{"formula": "Ag2CuSbO4", "sg": "P1, No. 1", "xc": "DFT-PBEsol", "volume [Å³/atom]": 14.2}
{"formula": "Ta2AgCu5", "sg": "P4/mmm, No. 123", "xc": "BEEF-vdW", "energy of formation [eV/atom]": 0.22}
{"formula": "TiZrC", "sg": "P3m1", "xc": "DFT-PBEsol", "remark": "without LO-TO splitting", "top optical phonon [cm-1]": 595}
{"formula": "NbWGe", "sg": "P-62m", "xc": "HSE03", "computed band gap [eV]": 0.00}
{"formula": "WPt2In", "sg": "P4/mmm, No. 123", "xc": "HSE12s+SOC", "computed band gap [eV]": 0.00}
{"formula": "Sr2CuSi", "sg": "R3m, No. 160", "case": "cell parameters taken from Sr2CuGa", "xc": "DFT-r2SCAN", "remark": "doubtful: two programs disagree under PBEsol", "density of states within about 0.2 eV of the Fermi level [states/eV per atom]": 0.595, "Drude plasma energy (in the basal plane) [eV]": 2.959, "Drude plasma energy (along c) [eV]": 1.566, "resistivity times mean free path, ρλ (mean over directions) [10⁻¹⁶ Ω m²]": 30.09, "resistivity times mean free path, ρλ (in the basal plane) [10⁻¹⁶ Ω m²]": 23.72, "resistivity times mean free path, ρλ (along c) [10⁻¹⁶ Ω m²]": 65.14}
{"formula": "Ba4P2ClBr", "sg": "P2/m, No. 10", "xc": "PET-OMat-S (machine-learned potential)", "energy of formation [eV/atom]": -1.69}
{"formula": "Cd2Ga2S5", "sg": "P-3m1, No. 164", "xc": "DFT (LDA)", "remark": "without LO-TO splitting", "top optical phonon [cm-1]": 444}
{"formula": "Nb5Mn", "sg": "P4/mmm, No. 123", "xc": "DFT-HSE06", "density of states within about 0.4 eV of the Fermi level [states/eV per atom]": 0.778}
{"formula": "LiAgAl2S4", "sg": "I-42m, No. 121", "xc": "DFT (LDA)", "mean electron mass [m_e]": 0.28}
{"formula": "Ga4AlBN6", "sg": "R3", "case": "at 8 GPa", "xc": "DFT-HSE06", "lattice constant a [Å]": 5.254, "lattice constant c [Å]": 14.75, "density [g/cm³]": 5.661, "mean distance to the nearest neighbour [Å]": 1.760, "shortest distance from Ga to its first shell of neighbours [Å]": 1.858, "longest distance from Ga to its first shell of neighbours [Å]": 1.962}
{"formula": "Ti2VRh", "sg": "P4/mmm", "xc": "DFT-HSE06", "bulk modulus [GPa]": 188}
{"formula": "Ta4V3", "sg": "P6/mmm, No. 191", "xc": "SevenNet-l3i5 (machine-learned potential)", "elastic constant C44 [GPa]": 43.12, "Poisson's ratio (Hill average)": 0.405, "longitudinal speed of sound in a polycrystal [km/s]": 4.261, "transverse speed of sound in a polycrystal [km/s]": 1.700, "elastic Debye temperature [K]": 225.2}
{"formula": "Ba2CaRuS6", "sg": "I4/m, No. 87", "xc": "DFT-r2SCAN", "energy of formation [eV/atom]": -1.42}
{"formula": "PbZrO3", "sg": "R-3, No. 148", "xc": "DFT-PBEsol", "volume [Å³/atom]": 16.3, "measured": "PbZrO3 (Pbam): volume 14.25 Å³/atom (300 K, diffraction)"}
{"formula": "MgYAuGa", "sg": "F-43m, No. 216", "case": "uniaxially strained by +1% along [110]", "xc": "MACE-MPA-0 (machine-learned potential)", "energy relative to the unstrained cell [meV/atom]": 0.492, "uniaxial stress, positive in tension [GPa]": 0.760}